Computed values

| formula | space group | case | theory | remark | volume [Å³ per atom] | experiment |
|---|---|---|---|---|---|---|
| tetragonal Ru4NiPt3Al8 | No. 139 | - | PET-OMat-S (machine-learned potential) | - | 13.6 | - |
| tetragonal Li2BaSiO4 | No. 121 | +2% (100) biaxial strain | PBEsol | - | 12.4 | unstrained Li2BaSiO4 (P63cm): volume = 12.55 Å³/atom (298 K, diffraction) |
| rhombohedral Bi3Se4 | No. 166 | uniaxial [0001] strain of +1% | rev-vdW-DF2 | - | 29.3 | unstrained Bi3Se4 (R-3m): volume = 29.67 Å³/atom (diffraction) |
| monoclinic C4H14Cl2CoN2O6 | No. 14 | - | PBEsol | - | 9.9 | volume = 9.65 Å³/atom (293 K, diffraction) |
| tetragonal Ba4SnF10 | No. 87 | - | r²SCAN | - | 19.0 | - |
| orthorhombic La2YMn4Sn4 | No. 71 | at 4 gigapascals | HSE06 | not the ground state | 23.4 | - |
| rhombohedral Cu7S5SeTe | No. 160 | at 6 gigapascals | r²SCAN | - | 17.4 | - |
| C2N2S2Se | Pnma | +2.4% biaxial strain in the (001) plane | MACE-MPA-0+D3(BJ) (machine-learned potential) | - | 20.3 | unstrained C2N2S2Se (Pnma): volume = 20.37 Å³/atom (diffraction) |